Calculated properties

When AlTa2B (P63/mmc, No. 194) is calculated with PET-OMat-S (machine-learned potential), the stiffness matrix element C44 is 136.7 GPa, the ν_H is 0.234, the longitudinal wave speed c_L in a polycrystal is 5.338 km s⁻¹, the polycrystalline transverse sound velocity is 3.145 km s⁻¹ and the elastic-constant Debye temperature T_D is 418.2 K.
We ran DFT-PBEsol on WPtCu (P4/nmm) (+2% biaxial strain in the (110) plane, other dimensions held) and found that its DOS within ~0.2 eV of E_F is 0.462 states/eV per atom, its strain energy E_s is 17.04 meV atom⁻¹ and its mean in-plane normal stress in the tension-positive convention is 9.161 GPa.
We ran DFT-PBEsol on chalcopyrite InGaP2 (I-42d) and found that its average volume per atom is 22.6 Å³ per atom.
We ran DFT-PBEsol on InY2CaN (P4/mmm, No. 123) and found that its ΔH_f is -1.02 eV per atom.
We ran PET-OMat-S (machine-learned potential) on In2B2N2SbAs (Cm, No. 8) (remark: without LO-TO splitting) and found that its highest phonon wavenumber at q = 0 (without LO–TO splitting) is 854 cm-1.
We ran PET-OMAD-S (machine-learned potential) on In2S2Te (I41md, No. 109) (remark: without LO-TO splitting) and found that its highest phonon wavenumber at q = 0 (without LO–TO splitting) is 333 cm-1.
We ran DFT-PBEsol on KNbF6 (Fm-3m) and found that its minimum optical phonon frequency ω_min at the Γ point (imaginary modes negative) is 20.80 cm-1.
When TeAsCl (P63mc, No. 186) (+2.4% strain along the [1-100] axis, no transverse cell relaxation) is calculated with DD-RSH-CAM, the computed E_g is 1.67 eV.
We ran PET-OMat-S (machine-learned potential) on CoBa2Si (R3m, No. 160) and found that its ΔH_f is -0.16 eV per atom.
We ran HSE12 on ordered MgSe0.5Te0.5 (R3m, No. 160) (-1.2% isotropic strain within the (0001) plane) and found that its computed E_g is 2.84 eV.
We ran hybrid DFT (HSE06) on Ta2SrO6 (C2/m, No. 12) (constrained to the CaTa2O6 lattice) and found that its computed minimum direct energy gap is 5.762 eV. In the lab, unstrained Ta2SrO6 (orthorhombic, Pnma) shows a band gap of 4.4 eV.
We ran DFT (r2SCAN) on NbMoW (Imma) (remark: doubtful) and found that its room-temperature resistivity is 93.9 μΩ cm.
When ZrLaNaO4 (P4/nmm, No. 129) is calculated with TASK, the electron effective mass m* is 1.09 m_0.
We ran DFT-PBEsol on FeGe2 (Fmmm, No. 69) and found that its computed E_g is 0.00 eV. In the lab, FeGe2 (I4/mcm) shows a band gap of 0 eV (metallic, no gap).
When Al4InN3As2 (R3m, No. 160) (constrained to the InGa4N3As2 lattice) is calculated with DFT (r2SCAN), the DOS within ~0.2 eV of E_F is 0.093 states/eV per atom.
We ran r2SCAN+SOC on BiCuOTe (P4/nmm, No. 129) (+1.5% strain along the [100] axis, no transverse cell relaxation) and found that its DOS within ~0.2 eV of E_F is 0.114 states/eV per atom.
When SbSeO (I4/mmm, No. 139) is calculated with DFT (r2SCAN), the ΔH_f is -0.66 eV per atom.
When Al3NiRu2 (P-3m1, No. 164) (+1.5% isotropic strain within the (0001) plane) is calculated with hybrid DFT (HSE06), the computed E_g is 0.00 eV.
When Cu3AlCo6W2 (I4mm, No. 107) is calculated with DFT (r2SCAN) (remark: doubtful), the ΔH_f is 0.11 eV per atom.
When Bi2Ba2S5 (C2/m, No. 12) is calculated with DFT (r2SCAN), the electron effective mass m* is 0.37 m_0.
We ran DFT (r2SCAN) on Rh3NiSi8 (Pm-3m, No. 221) and found that its DOS within ~0.4 eV of E_F is 0.239 states/eV per atom and its highest zone-center phonon frequency of the computed cell is 405.5 cm-1.
When Ti2S2SeTe (P3m1, No. 156) is calculated with rVV10, the average volume per atom is 22.2 Å³ per atom.
We ran PET-OMat-S (machine-learned potential) on ScZr3 (P4/mmm) (remark: without LO-TO splitting) and found that its highest phonon wavenumber at q = 0 (without LO–TO splitting) is 156 cm-1.
When GaTi4Ge (P4/mmm, No. 123) is calculated with DFT (r2SCAN), the ΔH_f is -0.46 eV per atom.